Calculated properties

Q: What does DFT (PBE) give for Mg3Pd (space group Fm-3m)?
A: The shear modulus of elasticity is 22 GPa and the Young's modulus is 60 GPa.

Q: What does r2SCAN+rVV10 give for VNBr₂ (space group Pmmn, no. 59)?
A: The cell volume per atom is 26.7 Å3/atom.

Task: estimate the HSE06 hybrid DFT result for AgInS₂ (space group R-3m, no. 166).
Answer: calculated E_gap 0.91 eV
Experimentally, AgInS2 (I-42d) has a band gap of 1.87 eV (300 K).

Task: estimate the r2SCAN meta-GGA result for NaIr₂P₂ (space group P3₁21, no. 152).
Answer: E_f -0.66 eV per atom

Task: estimate the DFT (PBEsol) result for Y2ZnGe2 (space group P4/mbm).
Answer: net spin moment 0.00 μB/atom

Task: estimate the r2SCAN+D4 result for Hg₂AlBr₄ (space group P-1, no. 2).
Answer: calculated direct band gap 2.24 eV

Task: estimate the r2SCAN+U result for Ba₂TiVO₆ (space group I4mm, no. 107).
Answer: largest local moment 0.73 μB, saturation magnetisation μ_0M_s 0.00 T and E(lowest non-FM order) − E(FM) -16 meV per magnetic atom

Task: estimate the DFT (PBE) result for TeS (space group P3₁21, no. 152).
Answer: net spin moment 0.00 μB/atom

Task: estimate the r2SCAN+rVV10 result for ZrSn2O6 (space group P42/mnm).
Answer: bulk modulus 214 GPa

Task: estimate the HSE06 hybrid DFT result for Zr2TiGeO8 (space group I-42m).
Answer: calculated direct band gap 3.97 eV

Q: What does r2SCAN meta-GGA give for GaO(OH) (space group Cm, no. 8)?
A: The volumetric mass density is 5.16 g/cm3, the formation energy ΔE_cp relative to the most competing phases is 14 meV atom⁻¹ and the cohesive energy per atom is 4.42 eV per atom.
In experiments on GaO(OH) (orthorhombic, Pnma), the density is 5.2 g/cm³.

Q: What does r2SCAN+U give for HgBe₂CrF₆ (space group C2/m, no. 12)?
A: The calculated E_gap is 2.46 eV.

Task: estimate the r2SCAN meta-GGA result for CsCu₃Se₃ (space group Pm-3n, no. 223).
Answer: volumetric mass density 5.85 g/cm3, formation energy ΔE_cp relative to the most competing phases -25 meV atom⁻¹, cohesive energy per atom 3.40 eV per atom and electronic DOS g(E_F) 0.66 per eV per atom

Q: What does HSE06 hybrid DFT give for Na₂C₂O₄ (space group P-1, no. 2)?
A: The calculated direct band gap is 5.49 eV, the volumetric mass density is 2.26 g/cm3 and the formation energy ΔE_cp relative to the most competing phases is 27 meV atom⁻¹.

Task: estimate the LDA against the same structure result for KPbIF₂ (space group I4mm, no. 107) (compare: structure).
Answer: LDA energy relative to the lower-energy structure reported for its trial 4 meV atom⁻¹

Q: What does r2SCAN meta-GGA give for Fe₄AlGe₃ (space group R3, no. 146)?
A: The volumetric mass density is 7.55 g/cm3, the formation energy ΔE_cp relative to the most competing phases is 125 meV atom⁻¹, the cohesive energy per atom is 4.22 eV per atom and the electronic DOS g(E_F) is 0.42 per eV per atom.